Computed values

Crystal  Space group  System  Method  Remark  Result  experiment
Ni4CuSe8  F-43m  -  rev-vdW-DF2  -  theoretical band gap 0.00 eV  -
L12 MnPt3  -  Si_Pt center, site fraction 1/24  HSE06  doubtful: it includes the strain energy of another functional's geometry  energy of substitution -1.19 eV  -
Cr4Ru(100) surface  I4/m, #87  12.8 Å thick  HSE12s  doubtful: it includes the strain energy of another functional's geometry  surface energy γ 3.35 J/m2  -
V2WSi3Ge3  C2  -  MACE-MPA-0 (machine-learned potential)  -  mean atomic volume 13.8 Å³ per atom  -
Fe3Co4Ni5  P2/m  Cu substituting for Ni (site 1 of 3), 1 in 10  PBEsol  -  energy of substitution 0.41 eV  -
Al3AsGa3P5  P2, #3  neutral P_Al center (next to 1 As and 3 P), 24 atoms per supercell, pure elements as reference  PET-OMat-S (machine-learned potential)  -  E_f 2.82 eV  -
Co3Ru(10-10) surface  P-3m1, #164  8.9 Å thick  r²SCAN  -  average nearest-neighbour interatomic distance 2.440 Å; extent of the slab's atomic coordinates along the surface normal 7.659 Å; separation of the closest pair of atoms 2.384 Å  -
NbPd8Ti2(100) surface  C2/m, #12  13.2 Å thick  PBEsol  -  density of electronic states g(E) within roughly 0.2 eV on either side of the Fermi level 0.676 states/eV per atom  -
alpha-MoNiO4  -  Ta_Mo center (site 1 of 2), site fraction 1/4  PBEsol  -  theoretical widest DOS gap near the Fermi level EF 0.431 eV; theoretical energy gap between occupied and unoccupied states 0.000 eV  undoped MoNiO4 (monoclinic alpha-MoNiO4, C2/m): band gap = 2.35 eV (powder, UV-Vis absorption)
AuPd  R-3m, #166  Ag_Au center, site fraction 1/16  r²SCAN  -  a-axis lattice constant 2.852 Å; lattice parameter c 13.82 Å; average nearest-neighbor distance at the 12-coordinate dopant site 2.837 Å; change in average atomic volume -0.087 %  -
Cd2Cu3Ga  P63/mmc, #194  -  SevenNet-l3i5 (machine-learned potential)  -  bulk modulus 106 GPa  -
GaAl4AsSb4  R3m  -  PBEsol+D3(BJ)  doubtful: it includes the strain energy of another functional's geometry  ΔEf -0.07 eV/atom  -
Cs2RbFeF6  Fm-3m  -  r²SCAN  doubtful  theoretical widest DOS gap near the Fermi level EF 2.698 eV  -
Ir3Nb  Pm-3m, #221  Sb_Ir center, site fraction 1/24  r²SCAN  -  energy of substitution 1.96 eV  -
InBi3Te4  I4/mmm  -  HSE03  -  density of electronic states g(E) within roughly 0.2 eV on either side of the Fermi level 0.482 states/eV per atom  -
YSc2Hf3N6  C2/m  (010) surface, 14.4 Å film  r²SCAN  -  work function φ 2.59 eV  -
Cs3PS3  R3m, #160  neutral P_S center, 28-atom supercell  r²SCAN+rVV10  -  total spin magnetic moment of the cell 1 Bohr magnetons; maximum local spin moment 0.177 Bohr magnetons  -
V2WFe  Fm-3m  neutral W vacancy, 32-atom cell, from the pure elements  LDA  -  E_f 1.75 eV  -
Al3AsGa3Sb5  P3m1, #156  Zn_Ga center (site 2 of 3), site fraction 1/12  HSE06  -  theoretical energy gap between occupied and unoccupied states 0.000 eV  -
ordered W0.625Mo0.375(10-10) surface  R32, #155  10.2 Å thick  PBEsol  -  surface energy γ 3.68 J/m2  -
LaRhSi  P213, #198  -  PBEsol  -  density of electronic states g(E) within roughly 0.4 eV on either side of the Fermi level 0.465 states/eV per atom  -
Co5Se8  I-4m2  -  HSE06  -  density of electronic states g(E) within roughly 0.4 eV on either side of the Fermi level 0.327 states/eV per atom  -
B2MoSc(010) surface  Amm2, #38  9.7 Å thick  MACE-MPA-0 (machine-learned potential)  -  surface energy γ 2.91 J/m2  -
Li2MgO4Ti(100) surface  I-4m2, #119  10.1 Å thick  r²SCAN+D3(BJ)-ATM  -  CBM depth below vacuum 3.57 eV  -